crystal	space group	case	functional	remark	result	lab value
FrCu3S2	P-3m1	-	BLYP+D4+SOC	-	bulk modulus 19 GPa	-
PdAu4Sn	No. 12	-	r2SCAN+SOC	-	energy of formation -0.10 eV per atom	-
CaCuPN	P4/nmm	-	OFR2	-	density of states within about 0.2 eV of the Fermi level 0.187 states/eV per atom	-
α-V2O5	Pmmn	+3% uniaxial strain along [010]	HSE06 hybrid DFT	doubtful: it relaxed to a cell whose proportions differ from the given one's by over 8%	calculated band gap 3.76 eV	unstrained V2O5 (Pmmn): optical gap 2.31 eV (powder, diffuse reflectance)
MgGeN2	No. 8	-	r2SCAN meta-GGA	-	lowest optical phonon at the zone centre (negative if imaginary) 147.8 cm⁻¹; mean electronic relative permittivity 4.871; long-wavelength refractive index (mean over directions) 2.207	-
half-Heusler ZrCoBi	-	+2% uniaxial strain along [110]	HSE06 hybrid DFT	-	calculated band gap 1.21 eV	-
HfTaAl2	No. 65	-	r2SCAN meta-GGA	-	density of states within about 0.2 eV of the Fermi level 0.520 states/eV per atom; mean Fermi velocity 5.422 10⁵ m/s; shear modulus (Hill average) 76.49 GPa; Young's modulus (Hill average) 194.5 GPa; Poisson's ratio (Hill average) 0.271; longitudinal speed of sound in a polycrystal 4.980 km/s	-
CsYW2O8	No. 164	-	SG4	-	mean electronic relative permittivity 2.768; long-wavelength refractive index (mean over directions) 1.664; birefringence (extraordinary less ordinary index) -0.046	-
ScAgSe2	No. 164	-	PBE0	-	calculated smallest direct gap 2.881 eV	-
NaLi2Ta3O6	No. 8	-	HSE06 hybrid DFT	doubtful	mean electron mass 1.16 electron masses	-
K5AuBr4	No. 12	-	BLYP	doubtful: it includes the strain energy of another functional's geometry	energy of formation -1.63 eV per atom	-
MgHg2Zn3S6	P3m1	-	r2SCAN meta-GGA	-	energy of formation -0.82 eV per atom	-
KCuS	Cmcm	-	N12	-	mean electronic relative permittivity 3.343; long-wavelength refractive index (mean over directions) 1.828	-
La2AsTe	R-3m	-1% biaxial strain in the (11-20) plane	PET-OMat-S (machine-learned potential)	-	lowest optical phonon at the zone centre (negative if imaginary) 95.64 cm⁻¹	-
zinc blende Sn0.5Si0.5	-	-	GFN1-xTB (tight binding)	-	volume 27.4 Å³ per atom	-
TiPdTe4	No. 164	on the lattice of PtPdTe4	rSCAN	-	spin polarisation near the Fermi level 65.60 %; largest spin moment on one atom 0.441 μB	-